Computed values

orthorhombic BrF5 (Cmc21) / r2SCAN+D3(BJ) / cell parameter a 6.359 angstrom / length of lattice vector b 7.143 angstrom / lattice constant c 7.831 angstrom / mass density 3.266 g/cm^3; vs expt.: density = 3.09 g/cm³ (212 K)
triclinic Na3LiH4Se4 (P1) / PBEsol / cell parameter a 6.097 angstrom / length of lattice vector b 6.117 angstrom / lattice constant c 8.110 angstrom / mass density 2.447 g/cm^3 / mean nearest-neighbor separation 1.926 angstrom
monoclinic lead cadmium sulfide (PbCd3S4) (Cm), +3% equibiaxial strain in (100) / HSE06 / cell parameter a 15.36 angstrom / length of lattice vector b 4.386 angstrom / lattice constant c 7.196 angstrom / mass density 5.016 g/cm^3 / mean nearest-neighbor separation 2.589 angstrom / shortest center-to-vertex distance in the Cd coordination polyhedron 2.544 angstrom
trigonal In3Ga5Se5S3 (P3m1), -0.75% equibiaxial strain in (0001) / r2SCAN+D3(BJ) / cell parameter a 3.763 angstrom / lattice constant c 32.52 angstrom / mass density 4.931 g/cm^3 / mean nearest-neighbor separation 2.470 angstrom / shortest center-to-vertex distance in the Se coordination polyhedron 2.458 angstrom / longest Se bond length in the first coordination shell 2.587 angstrom
YAgSeS (P3m1), -1% biaxial strain in the (0001) plane / r2SCAN / cell parameter a 4.063 angstrom / lattice constant c 20.59 angstrom / mass density 5.208 g/cm^3 / mean nearest-neighbor separation 2.627 angstrom / shortest center-to-vertex distance in the Se coordination polyhedron 2.561 angstrom / longest Se bond length in the first coordination shell 2.891 angstrom
tetragonal scheelite LuNbO4 / HSE06 / cell parameter a 5.138 angstrom / lattice constant c 10.85 angstrom / mass density 7.697 g/cm^3 / mean nearest-neighbor separation 1.935 angstrom
BaZnO2 (Cmcm), at 10 GPa / r2SCAN / cell parameter a 3.394 angstrom / length of lattice vector b 11.73 angstrom / lattice constant c 5.743 angstrom / mass density 6.818 g/cm^3 / mean nearest-neighbor separation 2.127 angstrom / shortest center-to-vertex distance in the Ba coordination polyhedron 2.675 angstrom
tetragonal radium beryllium arsenide (RaBe2As2) (I4/mmm) / HSE06 / cell parameter a 3.901 angstrom / lattice constant c 13.43 angstrom / mass density 6.400 g/cm^3 / mean nearest-neighbor separation 2.562 angstrom / average distance from As to its 4 nearest neighbors 2.342 angstrom
monoclinic platinum selenide (PtSe2) (C2/m) / rVV10 / cell parameter a 6.577 angstrom / length of lattice vector b 3.797 angstrom / lattice constant c 11.09 angstrom / mass density 8.633 g/cm^3 / mean nearest-neighbor separation 2.565 angstrom / average distance from Se to its 3 nearest neighbors 2.567 angstrom; vs expt.: PtSe2 (P-3m1): density = 9.53 g/cm³
cubic bismuth tin oxide (Bi12SnO20) (I23), uniaxially strained by -2.4% along [111] / r2SCAN / cell parameter a 10.23 angstrom / mass density 9.137 g/cm^3 / mean nearest-neighbor separation 2.077 angstrom / shortest center-to-vertex distance in the O coordination polyhedron 1.959 angstrom / longest O bond length in the first coordination shell 2.250 angstrom / mean ε_trans 0.793 %
orthorhombic SiGe (Fmmm), pressurized to 3 GPa / r2SCAN / cell parameter a 3.877 angstrom / length of lattice vector b 9.363 angstrom / lattice constant c 9.595 angstrom / mass density 3.841 g/cm^3 / mean nearest-neighbor separation 2.361 angstrom / shortest center-to-vertex distance in the Ge coordination polyhedron 2.396 angstrom
Au2Cu2SnBi (I4mm) / r2SCAN / cell parameter a 4.249 angstrom / lattice constant c 12.75 angstrom / mass density 12.24 g/cm^3 / mean nearest-neighbor separation 2.696 angstrom
K3Na6As2P (Immm), +3% biaxial strain in the (010) plane / HSE06 / cell parameter a 5.327 angstrom / length of lattice vector b 7.155 angstrom / lattice constant c 15.97 angstrom / mass density 2.379 g/cm^3 / mean nearest-neighbor separation 3.174 angstrom / shortest center-to-vertex distance in the K coordination polyhedron 3.173 angstrom
AlGa3N3P (Cm) / r2SCAN / cell parameter a 12.33 angstrom / length of lattice vector b 3.335 angstrom / lattice constant c 5.754 angstrom / mass density 4.869 g/cm^3 / mean nearest-neighbor separation 1.995 angstrom / conventional-cell β 117.0 °
rhombohedral magnesium zinc oxide (MgZnO2) (R-3m), uniaxially strained by +0.8% along [0001] / r2SCAN / cell parameter a 2.991 angstrom / lattice constant c 29.59 angstrom / mass density 5.289 g/cm^3 / mean nearest-neighbor separation 2.113 angstrom / shortest center-to-vertex distance in the Mg coordination polyhedron 2.096 angstrom / longest Mg bond length in the first coordination shell 2.112 angstrom
tetragonal KNa4CuO2Se (P4/mmm), uniaxially strained by +1.5% along [001] / r2SCAN / cell parameter a 4.609 angstrom / lattice constant c 8.843 angstrom / mass density 2.702 g/cm^3 / mean nearest-neighbor separation 2.285 angstrom / shortest center-to-vertex distance in the Cu coordination polyhedron 1.788 angstrom / longest Cu bond length in the first coordination shell 1.788 angstrom
tetragonal strontium copper chloride (SrCuCl4) (I4/mcm) / HSE06 (remark: not the ground state) / cell parameter a 6.924 angstrom / lattice constant c 12.69 angstrom / mass density 3.199 g/cm^3 / mean nearest-neighbor separation 2.413 angstrom / average distance from Cu to its 4 nearest neighbors 2.291 angstrom
Mg2CdZnSe4 (R3m) / r2SCAN / cell parameter a 4.185 angstrom / lattice constant c 41.15 angstrom / mass density 4.329 g/cm^3 / mean nearest-neighbor separation 2.539 angstrom
tetragonal GaAl2P2As (I-4m2) / r2SCAN / cell parameter a 3.914 angstrom / lattice constant c 16.59 angstrom / mass density 3.405 g/cm^3 / mean nearest-neighbor separation 2.386 angstrom
orthorhombic ScSeCl (Pmmn) / HSE06+D3 / cell parameter a 3.748 angstrom / length of lattice vector b 5.353 angstrom / lattice constant c 7.581 angstrom / mass density 3.479 g/cm^3 / mean nearest-neighbor separation 2.565 angstrom / average distance from Se to its 4 nearest neighbors 2.690 angstrom
CrB-type ZrSi / r2SCAN / cell parameter a 3.773 angstrom / length of lattice vector b 9.945 angstrom / lattice constant c 3.756 angstrom / mass density 5.622 g/cm^3 / mean nearest-neighbor separation 2.591 angstrom; vs expt.: a = 3.764, b = 9.917, c = 3.748 Å (diffraction, on the paper's own axes); ZrSi (phase not stated): density = 5.65 g/cm³ (X-ray)
CaNi4O8 (R-3m), -0.5% uniaxial strain along [0001] / r2SCAN / cell parameter a 5.661 angstrom / lattice constant c 16.61 angstrom / mass density 4.354 g/cm^3 / mean nearest-neighbor separation 1.919 angstrom / shortest center-to-vertex distance in the Ca coordination polyhedron 2.356 angstrom / longest Ca bond length in the first coordination shell 2.356 angstrom
PtNiGeSi (Pmm2) / r2SCAN / cell parameter a 3.377 angstrom / length of lattice vector b 3.401 angstrom / lattice constant c 4.841 angstrom / mass density 10.59 g/cm^3 / mean nearest-neighbor separation 2.348 angstrom / shortest center-to-vertex distance in the Pt coordination polyhedron 2.358 angstrom
NiAs-type BaO, -2% equibiaxial strain in (11-20) / HSE06 / cell parameter a 3.743 angstrom / lattice constant c 6.463 angstrom / mass density 6.372 g/cm^3 / mean nearest-neighbor separation 2.680 angstrom / shortest center-to-vertex distance in the O coordination polyhedron 2.680 angstrom / longest O bond length in the first coordination shell 2.733 angstrom; vs expt.: unstrained BaO (cubic, Fm-3m): density = 5.992 g/cm³ (single crystal, 298 K)